* KHI2 (I4/mcm): DFT-PBEsol volume per atom 34 A^3/atom
* Sc3InN4 (P4/mmm), +0.5% uniaxial strain along [001]: DFT (LDA) volume per atom 11 A^3/atom
* CdB2GeO6 (R-3): SevenNet-0 (machine-learned potential) volume per atom 10 A^3/atom
* Nb2MoPt (Fm-3m): DFT-r2SCAN volume per atom 17 A^3/atom
* RbCd4P2Bi (R-3m): DFT-PBEsol volume per atom 27 A^3/atom
* BaSr3Mg2SbAs3 (Cm): DFT-HSE06 volume per atom 31 A^3/atom
* SnSi7 (Pmm2), at p = 0.5 GPa: DFT-r2SCAN volume per atom 22 A^3/atom
* Y2ScInN4 (P4/mmm), -1.5% (001) biaxial strain: DFT-r2SCAN volume per atom 13 A^3/atom
* LiCaN (Pnma): PET-OMAD-S+D3(BJ) (machine-learned potential) volume per atom 13 A^3/atom
* Cu3YAl2O6 (C2/m): DFT-r2SCAN volume per atom 12 A^3/atom
* Ca2RhPt3 (R-3m): optB88-vdW volume per atom 19 A^3/atom
* TiCr2 (Fd-3m): PET-OMat-S (machine-learned potential) volume per atom 13 A^3/atom; vs measured: TiCr2 (P63/mmc): volume 14.05 Å³/atom (diffraction)
* Pb3MgS3Se (R3m): DFT-HSE06 volume per atom 25 A^3/atom
* BaAg2Si2 (I4/mmm): PBEsol+D3(BJ) volume per atom 20 A^3/atom
* In3AlSe6 (R3): r2SCAN+SOC volume per atom 24 A^3/atom
* Sc2GaAlN4 (C2/m), at p = 4 GPa: DFT-PBEsol volume per atom 10 A^3/atom
* Mg2CdHgTe4 (P3m1), -1% (0001) biaxial strain: DFT-PBEsol volume per atom 33 A^3/atom
* Mg2Zn3Te5 (I4/mmm): r2SCAN+D3(BJ)-ATM volume per atom 24 A^3/atom
* Hg3S2Te (R3m): PET-OMAD-S (machine-learned potential) volume per atom 28 A^3/atom
* monteponite (CdO), -1.6% (001) biaxial strain: LAK volume per atom 14 A^3/atom; vs measured: unstrained CdO (Fm-3m): volume 12.95 Å³/atom (diffraction)
* HfTiSn2 (P4/mmm): r2SCAN-L volume per atom 21 A^3/atom
* CdGePAs (R3m): PET-OMAD-S (machine-learned potential) volume per atom 24 A^3/atom
* Zr2Pt2GaSb (I-42d), uniaxially strained by +2.4% along [110]: DFT-PBEsol volume per atom 21 A^3/atom
* MgS (P4/nmm): MACE-MPA-0+D3(BJ) (machine-learned potential) (remark: doubtful: it relaxed to a cell whose proportions differ from the given one's by over 8%) volume per atom 19 A^3/atom; vs measured: MgS (Fm-3m): volume 17.61 Å³/atom (diffraction)